crystal; symmetry; theory; remark; result; experiment
La2TeI2; R-3m; r2SCAN+D4; -; average volume per atom 39.3 A^3/atom; -
BeK2Se2; #72; r2SCAN+rVV10; -; "wavenumber of the softest optical phonon 72 1/cm; max. Gamma-point phonon frequency (incl. LO/TO splitting) 485 1/cm; total hyperbolic bandwidth 169 1/cm"; -
Pb2Rb2O3; #199; r2SCAN+rVV10; -; "crystal density 6.48 g/cm³; E_hull (compound itself excluded from the hull) -57 meV/atom; cohesive energy Ec 3.77 eV per atom"; -
SnLaTlTe3; #44; r2SCAN+rVV10; -; magnetic moment per atom 0.00 Bohr magnetons per atom; -
Tc2MoTi; #225; r²SCAN; -; average volume per atom 14.8 A^3/atom; -
ZnHgPd2; #123; GGA-PBEsol; -; "minimum eigenvalue of the electron-phonon resistivity tensor ρe-ph at 300 K 3.16 micro-ohm cm; maximum-to-minimum directional resistivity ratio 1.60; Ziman resistivity ρe-ph at T = 77 K 0.81 micro-ohm cm; phonon-limited TCR at 300 K 0.348 % per K; Drude transport lifetime τtr at T = 300 K 26.5 fs; PBEsol plasma energy 6.63 eV"; -
FeN4; P-1; r2SCAN, from the optical spectrum; -; conduction-electron plasma energy 1.76 eV; -
Cd4NaAs3; #123; r²SCAN; -; average volume per atom 25.6 A^3/atom; Cd4NaAs3 (R-3m): volume = 24.12 Å³/atom (200 K, diffraction)
Ga4BeAs4Te; #160; HSE; -; theoretical bandgap 1.26 eV; -
In2Zn4O7; #194; r²SCAN; -; ΔHf -1.64 eV per atom; -
PbHgF4; R-3m; r²SCAN; -; "crystal density 8.54 g/cm³; E_hull (compound itself excluded from the hull) 6 meV/atom; cohesive energy Ec 3.22 eV per atom"; -
NaCaCu2N2; P-4m2; r²SCAN; the magnetic order is undecided; "maximum on-site magnetic moment 0.25 μB; Js 0.13 T; absolute spin polarisation at the Fermi level 94 %; E(lowest non-FM order) − E(FM) 1.5 meV per magnetic atom"; -